{"formula": "Sb2S3", "sg": "Immm", "xc": "PBEsol", "density of states within about 0.2 eV of the Fermi level [states/eV per atom]": 0.574}
{"formula": "Zn₃SSe₂", "sg": "I4̄m2", "case": "-1% uniaxial deformation along [001]", "xc": "PBE0@PBE", "computed band gap [eV]": 3.35}
{"formula": "stannite Cu₂MnSnS₄", "sg": "I4̄2m", "case": "(001) in-plane biaxial strain of +1.5%", "xc": "PBEsol", "density of states within about 0.2 eV of the Fermi level [states/eV per atom]": 0.156, "spin polarisation near the Fermi level [%]": 20.37, "largest spin moment on one atom [μB]": 3.910, "energy relative to the unstrained cell [meV/atom]": 2.020, "mean in-plane stress, positive in tension [GPa]": 1.147, "experimental value": "unstrained Cu2MnSnS4 (I-42m): ordered moment 4.28 μB (single crystal, for Mn, 2 K, single-crystal neutron diffraction)"}
{"formula": "MgLaScO4", "sg": "I4mm", "xc": "mBJ", "mean electron mass [electron masses]": 1.12}
{"formula": "Mo₂Se₃Te", "sg": "P3m1", "case": "-3% biaxial (0001) strain at constant perpendicular cell length", "xc": "PET-OMAD-S+D3(BJ) (machine-learned potential)", "lowest optical phonon at the zone centre (negative if imaginary) [cm⁻¹]": 38.99}
{"formula": "Ga₅AlAs₆", "sg": "P3m1", "xc": "PBEsol", "lattice constant a [Å]": 4.024, "lattice constant c [Å]": 19.70, "density [g/cm³]": 4.960, "mean distance to the nearest neighbour [Å]": 2.463}
{"formula": "Zn₂NCl", "sg": "P3m1", "case": "(0001) in-plane biaxial strain of +1%", "xc": "PET-MAD-S 1.6+D3(BJ) (machine-learned potential)", "lowest optical phonon at the zone centre (negative if imaginary) [cm⁻¹]": 80.00}
{"formula": "ZrGeO₄", "sg": "I4̄m2", "xc": "r2SCAN", "remark": "doubtful: it includes the strain energy of another functional's geometry", "energy of formation [eV per atom]": -2.68}
{"formula": "Ti4H5", "sg": "P-42m", "case": "+3% biaxial strain in the (001) plane, other dimensions held", "xc": "PBE", "mean distance to the nearest neighbour [Å]": 1.920, "shortest distance from Ti to its first shell of neighbours [Å]": 1.910, "longest distance from Ti to its first shell of neighbours [Å]": 1.961}
{"formula": "WTa", "sg": "Cmmm", "xc": "MACE-MPA-0 (machine-learned potential)", "bulk modulus [GPa]": 297}
{"formula": "tetradymite-type Sb₂SeTe₂", "case": "+2.25% uniaxial deformation along [112̄0]", "xc": "SevenNet-0+D3(BJ) (machine-learned potential)", "lowest optical phonon at the zone centre (negative if imaginary) [cm⁻¹]": 42.74}
{"formula": "InGaAl₂Se₆", "sg": "Cm", "xc": "LDA", "mean distance from the Se site to its first shell of neighbours [Å]": 2.452}